crystal  symmetry  observed  method  result
hexagonal H4PF  P6_3mc  -  PBEsol  arithmetic mean of the Voigt and Reuss shear moduli 0.65 GPa; isotropic Young's modulus in the Voigt–Reuss–Hill (VRH) scheme 1.81 GPa; elastic constant C11 2.70 GPa; elastic constant C12 2.04 GPa; elastic constant C13 2.33 GPa
rhombohedral Cs5AuSb2  R-3m  -  MACE-MPA-0 (machine-learned potential)  arithmetic mean of the Voigt and Reuss shear moduli 5.86 GPa; isotropic Young's modulus in the Voigt–Reuss–Hill (VRH) scheme 15.53 GPa; elastic constant C11 26.09 GPa; elastic constant C12 11.05 GPa; elastic constant C13 5.80 GPa; elastic constant C33 35.00 GPa
orthorhombic CoRhPt2Cu2  Pmm2  -  PET-OMat-S (machine-learned potential)  arithmetic mean of the Voigt and Reuss shear moduli 72.74 GPa; isotropic Young's modulus in the Voigt–Reuss–Hill (VRH) scheme 193.6 GPa; VRH Poisson's ratio 0.331; polycrystalline longitudinal sound velocity 4.549 km s⁻¹; speed of sound (shear waves, polycrystal) 2.287 km s⁻¹; θD^el 320.6 K
AlN  -  shear modulus = 127 GPa (ceramic), Young's modulus = 320 GPa (295 K, ultrasonic pulse-echo overlap), C11 = 410 GPa (wurtzite, 300 K), C12 = 148.4 GPa (wurtzite), C13 = 100 GPa (wurtzite, 300 K), C33 = 395 GPa (wurtzite)  PET-MAD-S 1.6+D3(BJ) (machine-learned potential)  arithmetic mean of the Voigt and Reuss shear moduli 127.2 GPa; isotropic Young's modulus in the Voigt–Reuss–Hill (VRH) scheme 314.5 GPa; elastic constant C11 385.4 GPa; elastic constant C12 123.7 GPa; elastic constant C13 102.0 GPa; elastic constant C33 363.8 GPa